DFT results

crystal, symmetry, case, theory, remark, result, experiment
SnTa2O6 (tin tantalum oxide), P-1, -, DFT-r2SCAN, -, net magnetization 0.00 μB per atom, -
Ti4Ge2C3, P-3m1, -, DFT-r2SCAN, -, G-modulus 122 GPa; elastic modulus (E) 297 GPa, -
CsCuAl2S4 (cesium copper aluminum sulfide), Ima2, -, DFT-r2SCAN, -, E_form -1.21 eV per atom, -
Ge5Se4S, C2/m, -, HSEsol, -, net magnetization 0.00 μB per atom, -
Sr2CuB2O6, P2_1/c, -, DFT-r2SCAN, -, cell volume per atom 12.3 A^3/atom, volume = 12.26 Å³/atom (diffraction)
Ni2ZrSn, P63/mmc, -, DFT-r2SCAN, -, calculated band-gap energy 0.00 eV, "Ni2ZrSn (Heusler, Fm-3m): band gap = 0 eV (a metal, no gap)"
W6B4N13, P-6, -, DFT-r2SCAN, -, cell volume per atom 10.7 A^3/atom, -
W7In8Se15S7, P-3, -, DFT-r2SCAN, -, bulk modulus K 27 GPa, -
BaMgPF, P4/nmm, -, DFT-r2SCAN, -, bulk modulus K 52 GPa, -
NiGe (nickel germanide), P2_13, -, DFT-r2SCAN, -, net magnetization 0.00 μB per atom, -
LiHg2GaSe4 (lithium mercury gallium selenide), Pna2_1, -, DFT-r2SCAN, -, bulk modulus K 43 GPa, -
ordered ZnZr0.5Ti0.5N2, Pc, -, DFT-HSE06, -, cell volume per atom 12.1 A^3/atom, -
Ti-Al compound Ti8Al23, P-4m2, spin polarization neglected, DFT-r2SCAN, -, E_form -0.35 eV per atom, -
PrEu2O3 (praseodymium europium oxide), P-3m1, -, DFT-r2SCAN, -, E_form -3.02 eV per atom, -
NaCa4GaAs2Te3, P21/c, (203) surface, r2SCAN+rVV10, -, surface formation energy 0.47 J/m2, -
Sc7W3O20 (scandium tungsten oxide), P2_12_12, -, r2SCAN+U, the magnetic order is undecided, largest atom-resolved magnetic moment 0.46 μ_B; μ_0M_s 0.03 T; energy of the lowest non-ferromagnetic order relative to the ferromagnetic state 0.0 meV per magnetic atom, -
Ca2Sn5Te8 (calcium tin telluride), P4/mmm, (100) surface plane, DFT-r2SCAN, perhaps lowered by a distortion, surface formation energy 0.22 J/m2, -
LiY4AlSi2 (lithium yttrium aluminum silicide), I4/mcm, -, DFT-r2SCAN, -, E_form -0.60 eV per atom, -
Lu3HfV4O12 (lutetium hafnium vanadium oxide), P2_1/m, -, DFT-r2SCAN, -, D_calc 8.20 g/cm3; decomposition energy (negative if stable) 65 meV/atom; cohesive energy Ec 6.80 eV per atom; DOS at EF 0.19 per eV per atom, -
Sn2InCuCo3Nb3 (141), Imm2, spin polarization neglected, DFT-r2SCAN, may be polar, surface formation energy 2.23 J/m2, -
BaNi3CoO8 (barium nickel cobalt oxide), R-3m, -, r2SCAN+U, -, E_form -1.30 eV per atom, -
Gd3Sc2Al3O12, Ia-3d, -, "an estimate of Ce³⁺'s light (PBEsol ΔSCF and a learned potential's force constants, scaled to measurement)", -, estimated Ce³⁺ 5d→4f emission energy 2.46 eV, -
ordered Mg0.5Zn0.5Se2 (102), P2_1/c, -, DFT-r2SCAN, -, surface formation energy 0.42 J/m2, -
Li9CuIn4F24 (lithium copper indium fluoride), R-3, -, HSE06+D3, -, E_form -2.70 eV per atom, -